Sr2MgZr3O9 [P4/mmm]; HSE06; calculated minimum direct band gap: 3.97 eV; calculated band gap including spin-orbit coupling: 3.54 eV
La4Nd4O7S4 [Cm]; HSE06 (remark: 4f levels left out); calculated minimum direct band gap: 1.05 eV; calculated band gap including spin-orbit coupling: 0.93 eV
K2Dy4Cu4S9 [C2/m]; HSE06 (remark: 4f levels left out); calculated minimum direct band gap: 1.95 eV
S2 Te1 Zn3 [#36]; HSE06; calculated minimum direct band gap: 2.99 eV; calculated band gap including spin-orbit coupling: 2.86 eV
Ga2 Se5 [#5]; HSE06; calculated minimum direct band gap: 2.43 eV; calculated band gap including spin-orbit coupling: 2.09 eV
Li2 Pb2 S3 [#12]; HSE06; calculated minimum direct band gap: 1.72 eV
Ba2 In1 Se5 Y1 [#36]; r2SCANh; calculated minimum direct band gap: 2.20 eV; calculated band gap including spin-orbit coupling: 2.09 eV; ρ: 5.31 g/cm³; E_hull (compound itself excluded from the hull): -3 meV per atom [experiment: band gap 2.31 eV (powder, diffuse reflectance)]
RbBiSiS4 [P21/c]; r²SCAN; calculated minimum direct band gap: 2.46 eV
Ag3 S4 Sb1 [#31]; r2SCANh; calculated minimum direct band gap: 1.21 eV; ρ: 4.91 g/cm³; E_hull (compound itself excluded from the hull): 0 meV per atom
Cd2 Mg1 O3 [#36]; HSE06; calculated minimum direct band gap: 2.26 eV; calculated band gap including spin-orbit coupling: 2.25 eV; ρ: 5.63 g/cm³; E_hull (compound itself excluded from the hull): 39 meV per atom
neodymium magnesium titanate (Nd2MgTiO6) [#14]; HSE06 (remark: 4f levels left out); calculated minimum direct band gap: 5.12 eV
Al2 Ge2 O7 [#15]; HSE06; calculated minimum direct band gap: 5.62 eV; calculated band gap including spin-orbit coupling: 5.62 eV